Relaxed structures from a DFT study of Ta on Dy's site in Dy2O3 (Ia-3)

They can include metastable forms and reference structures, such as a clean host or a free molecule. Learned potentials proposed many of the starting structures, and made any amorphous part.

A periodic cell (Dy31O48Ta, charge -2), relaxed in r2SCAN with forces of up to 0.30 eV/Å left:
80
Lattice="0 0 -10.5989 0 10.5989 0 10.5989 0 0" pbc="T T T"
Dy 7.955 7.638 -10.579
Dy 2.691 8.315 -10.57
Dy 5.371 10.557 -10.578
Dy 0.154 0.143 -10.496
Dy 2.501 2.912 -10.415
O 3.906 1.347 -9.73
O 6.769 3.934 -9.564
O 1.505 6.714 -9.554
O 9.155 9.258 -9.54
O 9.48 1.532 -9.228
O 0.88 3.962 -9.216
O 3.905 4.338 -9.181
O 6.309 6.833 -9.245
O 6.677 1.058 -9.093
O 9.211 6.388 -9.089
O 4.174 9.285 -9.137
O 1.468 9.587 -9.017
Ta 2.692 0.511 -8.28
Dy 5.209 2.651 -8.314
Dy 0.033 7.971 -8.286
Dy 8.306 0.013 -7.955
Dy 7.592 5.299 -7.968
Dy 2.284 5.239 -7.929
Dy 0.18 2.546 -7.703
Dy 5.22 7.998 -7.582
O 1.453 0.771 -6.783
O 4.241 1.232 -6.842
O 9.192 4.26 -6.822
O 3.903 6.279 -6.795
O 6.709 9.525 -6.83
O 6.295 3.754 -6.688
O 1.025 6.769 -6.671
O 9.561 9.085 -6.662
O 6.776 6.657 -6.352
O 9.184 1.354 -6.349
O 1.422 3.9 -6.253
O 3.988 9.004 -6.046
Dy 2.705 2.265 -5.426
Dy 7.976 2.967 -5.348
Dy 5.292 5.276 -5.308
Dy 10.557 5.279 -5.325
Dy 2.648 7.542 -5.265
Dy 7.95 8.266 -5.311
Dy 0.007 10.549 -5.268
Dy 5.306 10.541 -5.349
O 6.843 1.355 -4.262
O 3.806 3.87 -4.302
O 9.093 6.677 -4.238
O 1.496 9.184 -4.216
O 1.076 1.499 -4.009
O 3.956 1.033 -3.866
O 9.525 3.794 -3.946
O 4.258 6.706 -3.891
O 6.399 9.078 -3.92
O 6.674 4.235 -3.821
O 1.343 6.297 -3.754
O 9.249 9.532 -3.793
Dy 5.303 2.621 -2.999
Dy 0.02 7.947 -2.951
Dy 2.352 -0.001 -2.683
Dy 8.273 5.301 -2.662
Dy 7.65 0.004 -2.649
Dy 2.993 5.228 -2.622
Dy 0.017 2.656 -2.354
Dy 5.31 7.932 -2.338
O 9.26 1.087 -1.5
O 1.352 4.25 -1.457
O 6.676 6.356 -1.513
O 3.972 9.544 -1.502
O 6.371 1.475 -1.384
O 4.274 3.781 -1.4
O 9.516 6.835 -1.375
O 1.097 9.118 -1.324
O 1.523 1.4 -1.199
O 9.096 3.957 -1.065
O 3.792 6.679 -1.051
O 6.833 9.213 -1.068
Dy 7.948 2.329 -0.009
Dy 5.278 5.282 -0.032
Dy 10.59 5.361 -0.027
